HSE06 run on Ta2Zr5 in #139 finished: calculated electronic band gap = 0.00 eV
PBEsol run on C3GeSi5Sn3 in #8 finished: polycrystalline longitudinal sound velocity = 6.375 km/s, polycrystalline shear wave velocity = 3.738 km/s, θD from the mean sound velocity = 469.8 K
HSE06 run on Au3Mg2Y2Zn in #107 finished: bulk elastic modulus = 72 GPa
PBEsol run on O8TiZn6 in #225, +1.5% [111] uniaxial strain (remark: without LO-TO splitting) finished: highest optical phonon frequency at Γ = 610 cm⁻¹
PBEsol run on Cd5MgO7Zn in #8 finished: heat of formation = -1.29 eV per atom
PET-MAD-S 1.6 (machine-learned potential) run on AlBNbTi2 in #123 finished: heat of formation = -0.37 eV per atom
SevenNet-0 (machine-learned potential) run on Al2OSc6 in #225 (remark: without LO-TO splitting) finished: highest optical phonon frequency at Γ = 359 cm⁻¹
PBEsol run on Ga2Te3 in #9 finished: largest normal-mode wavenumber at the simulation cell's Brillouin-zone center = 228.0 cm⁻¹
r2SCAN run on TeO2 in C2, at 4.5 GPa (remark: without LO-TO splitting) finished: highest optical phonon frequency at Γ = 767 cm⁻¹ [lab value: TeO2 (P41212): highest zone-centre phonon 786 cm⁻¹ (at 85 K, by Raman scattering, on a single crystal)]
r2SCAN run on AsBSi2 in #122 finished: cell volume per atom = 16.2 Å³/atom
EV93 run on Al2GeMgO6 in #146 (remark: doubtful) finished: hole effective mass mh* harmonically averaged over directions = 2.285 m0
PBEsol run on ordered Sn0.4375Si0.5625 in #160 finished: θD from the mean sound velocity = 296.6 K